Computed values

PBEsol run on orthorhombic AlB₂InSb₄ (Pmm2) finished: volume = 24.2 Å³/atom
WC run on hexagonal InPd (P6₃/mmc) finished: formation energy = -0.40 eV/atom; vs measured: InPd (Pm-3m): formation enthalpy -0.6364 eV/atom (powder, 320 K, liquid-tin solution calorimetry)
PBEsol run on orthorhombic FeLaSi₃ (Fmm2) finished: lattice constant b = 5.850 Å, lattice constant c = 9.676 Å, density = 5.597 g/cm³, mean distance from La to its 17 nearest neighbours = 3.177 Å
PBEsol run on tetragonal MoSe₂ (P4₂/mnm) finished: computed band gap = 0.00 eV; vs measured: MoSe2 (2H, P63/mmc): band gap 1.1 eV (indirect, bulk)
HSE12 run on AuAlSiSe4 (I-4) (remark: without LO-TO splitting) finished: highest zone-center phonon frequency = 435 cm-1
mTASK run on monoclinic CdK₂S₃SiTe (Cm) finished: computed band gap = 3.10 eV
AM05 run on MoAu5 (Cmmm) (remark: not the ground state) finished: density of states within about 0.2 eV of the Fermi level = 0.845 states/eV per atom, spin polarisation near the Fermi level = -12.45 %, largest spin moment on one atom = 1.508 μB
r2SCAN run on AgAl4Si (R-3m) finished: density of states within about 0.2 eV of the Fermi level = 0.263 states/eV per atom, Drude plasma energy (mean over directions) = 6.078 eV, Drude plasma energy (in the basal plane) = 6.999 eV, Drude plasma energy (along c) = 3.585 eV, resistivity times mean free path, ρλ (mean over directions) = 14.24 10⁻¹⁶ Ω m², resistivity times mean free path, ρλ (in the basal plane) = 10.98 10⁻¹⁶ Ω m²